A free-standing 2D crystal of 1T-TiSe2 (layer count 2) was studied in DFT-LDA, where its electronic density of states near the Fermi level (within about 0.2 eV) equals 0.286 states/eV per atom.
Within AM05, MoW3Ge4Si4 in I4mm (remark: doubtful: it includes the strain energy of another functional's geometry) is found to have an energy of mixing ΔE_mix (reference states: WGeSi and MoGeSi, both in space group I4mm) of -1.175 meV/atom.
Sn4Pd in Ccce was studied in PET-OMAD-S (machine-learned potential), where its cell volume per atom equals 23.5 Å³ per atom. Experiment gives Sn4Pd (Ccce) a volume of 23.55 Å³/atom (diffraction).
Within PBEsol+D3(BJ), the Ba_K defect in B1 KCl (1 out of 16) is found to have a theoretical largest energy gap near the Fermi level of 4.806 eV and a theoretical energy gap between occupied and unoccupied states of 0.000 eV. As measured, undoped KCl (Fm-3m) has a band gap of 8.5 eV.
Within r2SCAN meta-GGA, a wurtzite AlP(10-10) slab (6.7-Å-thick slab) is found to have a surface energy per unit area of 0.89 J m-2.
Within DFT (PBEsol), a (001)-oriented slab of FeNi (slab thickness ca. 8 Å, Miller indices {311} in the underlying cubic lattice, Mn substitution at the outermost Fe positions) is found to have a vacuum work function of 4.08 eV.
SrPdPt4 in P-6m2 was studied in r2SCAN+rVV10 (remark: doubtful: it includes the strain energy of another functional's geometry), where its energy of mixing ΔE_mix (reference states: SrPt5 and SrPd5, both in space group P6/mmm) equals -34.86 meV/atom.
Within r2SCAN meta-GGA, the Zr_Hf defect in ordered Hf0.5Ti0.5S2 in Cmmm (1 out of 4) is found to have a substitution energy of 0.08 eV.